Calculated properties

| compound | symmetry | system | measured | functional | remark | result |
|---|---|---|---|---|---|---|
| cubic BaLa2O4 | Fd-3m | (100) face | - | r²SCAN+rVV10 | may be polar | surface formation energy 1.17 J m-2 |
| Fe2Mo3O12 | R-3 | - | Fe2Mo3O12 (P21/c): formation enthalpy -702 kcal/mol (298 K) | r²SCAN+U | - | E_form -1.85 eV per atom |
| tetragonal Rb2CdO2 | I4/mmm | - | - | G0W0 with spin-orbit coupling | - | calculated band gap 3.82 eV |
| double perovskite La2MgSnO6 | - | - | - | a hybrid's calculation of manganese's light (HSE06 ΔSCF on r²SCAN+U's structure, scaled to measurement) | - | emission energy Eem of Mn²⁺ 1.73 eV |
| hexagonal CaNi12Ge3As4 | P-6 | - | - | PBEsol | - | volumetric mass density 7.71 g/cm3; E_hull (compound itself excluded from the hull) 67 meV atom⁻¹; DOS at the Fermi level 0.42 per eV per atom |
| orthorhombic ZrZnGa22As24 | Imm2 | - | - | r2SCAN | - | average volume per atom 23.0 Å^3/atom |
| Li2Cd13Sn2Te16 | P-42m | interstitial H | - | r²SCAN+rVV10, against HSE06's band edges | - | defect acceptor level above the valence band edge 0.13 eV; depth ΔE of the deepest defect level from the closer of Ec and Ev 0.13 eV; formation energy of interstitial H⁺ with the Fermi level at the valence band maximum 1.23 eV |
| tetragonal Sr2LaAl3Sn2O12 | I4_1/acd | - | - | HSE06 | - | calculated band gap 5.39 eV |
| orthorhombic La2Lu3YMoSb2 | Amm2 | - | - | r2SCAN | - | average volume per atom 28.6 Å^3/atom |
| monoclinic Li2Pt8Cu5 | P2/m | - | - | r2SCAN | - | average volume per atom 13.7 Å^3/atom |
| Y3GaN | Pm-3m | - | - | r²SCAN+rVV10 | - | specific surface energy of the easiest face in its most favourable termination 1.13 J m-2; Φ (lowest-energy face, lowest-energy termination) 2.96 eV |
| orthorhombic Na3O(OH) | Pnma | - | - | HSE06 | - | calculated min. direct gap 3.06 eV |
| β-silver iodide | - | (10-10) face | - | r2SCAN | - | surface formation energy 0.11 J m-2 |
| monoclinic lithium dimolybdate | C2/c | (011) face | - | r²SCAN+U+rVV10 | - | ionisation energy 8.37 eV |
| triclinic MgZn3Ga2Sb2N8 | P1 | - | - | r²SCAN+rVV10 | - | calculated band gap 1.06 eV |
| trigonal Al5GeSe4 | P31m | (0001) face | - | r2SCAN | - | surface formation energy 0.03 J m-2 |
| orthorhombic AgInTeSe | I2_12_12_1 | - | - | r²SCAN+rVV10 | - | E_form -0.40 eV per atom |
| RbLaF4 | R-3m | - | - | r²SCAN+U | - | magnetic moment per atom 0.00 μB per atom |
| tetragonal Ru4Pt2Ga7 | I4/mmm | - | - | r2SCAN | - | E_form -0.44 eV per atom |
| orthorhombic Ba4ZnO | Cmcm | (100) face | - | r2SCAN | - | surface formation energy 0.30 J m-2 |
| cubic La3Pd4H12 | Im-3m | - | - | r2SCAN | - | calculated band gap 0.00 eV |
| tetragonal Cs2AuI5 | I4mm | - | - | r²SCAN+rVV10 | - | E_form -0.94 eV per atom |
| tetragonal Sc2ZrSi2 | P4/mbm | - | - | r2SCAN | - | magnetic moment per atom 0.00 μB per atom |
| Y2MgSiO6 | P21/c | - | - | r²SCAN0 | - | calculated min. direct gap 8.74 eV; calculated Eg^SOC 8.63 eV; volumetric mass density 5.33 g/cm3; E_hull (compound itself excluded from the hull) 63 meV atom⁻¹ |
| Zn16ReP7N24 | Cm | - | - | r²SCANh | - | average volume per atom 10.6 Å^3/atom |
| rhombohedral CaFe2Sb2(PO4)6 | R-3 | (01-12) face | - | r²SCAN+U | may be polar | surface formation energy 1.08 J m-2 |
| monoclinic NaScTi2Se2S4 | C2/m | - | - | r²SCAN+rVV10 | - | magnetic moment per atom 0.00 μB per atom |
| monoclinic CsSrMnCrN4 | P2_1/m | - | - | r2SCAN | - | E_form -0.68 eV per atom |
| monoclinic NaPb8Sn18HTe27 | Cm | no spin | - | r2SCAN | - | E_form -0.33 eV per atom |
| NiMnO3 | R3c | - | - | HSE06 | - | average volume per atom 9.3 Å^3/atom |
| Sc2FeCo5Si2 | P4/mbm | - | - | r2SCAN | - | bulk modulus 161 GPa |
| Li2HgS2 | Pna21 | - | - | HSE06 | - | calculated band gap 3.09 eV |